{"compound": "B3 zinc(II) oxide (110) surface", "system": "9.7 Å film", "method": "DFT (LDA)", "calculated smallest direct gap [eV]": 1.123, "measured": "bulk ZnO (zinc blende, F-43m): band gap 3.27 eV"}
{"compound": "zinc-blende SiGe", "space_group": "F-43m", "system": "(110) surface, 7.9 Å film, hydrogen-capped", "method": "DFT-HSE06", "calculated smallest direct gap [eV]": 1.984}
{"compound": "monoclinic SnGe2Te3 (010) surface", "space_group": "Cm, #8", "system": "8.5 Å film", "method": "HSE03", "calculated smallest direct gap [eV]": 0.830}
{"compound": "scheelite-type BaWO4", "space_group": "I41/a", "method": "PW91", "calculated smallest direct gap [eV]": 4.624}
{"compound": "trigonal InGaSe2", "space_group": "P-3m1, #164", "system": "ultrathin sheet, 3 layers", "method": "HSE06@PBE", "calculated smallest direct gap [eV]": 1.508}
{"compound": "monoclinic WMoO6", "space_group": "Pm, #6", "method": "DFT (LDA)", "calculated smallest direct gap [eV]": 2.234}
{"compound": "rhombohedral yttrium oxyfluoride (0001) surface", "system": "18.8 Å film", "method": "revPBE", "calculated smallest direct gap [eV]": 4.902, "measured": "bulk YOF (R-3m): band gap 7.2 eV (powder)"}
{"compound": "orthorhombic boron nitride (BN)", "space_group": "Fmm2, #42", "system": "ultrathin sheet, 5 layers", "method": "GLLB-SC", "calculated smallest direct gap [eV]": 7.530, "measured": "BN (hexagonal (h-BN), P63/mmc): smallest direct gap 6.4 eV (film, 300 K, photocurrent spectroscopy)"}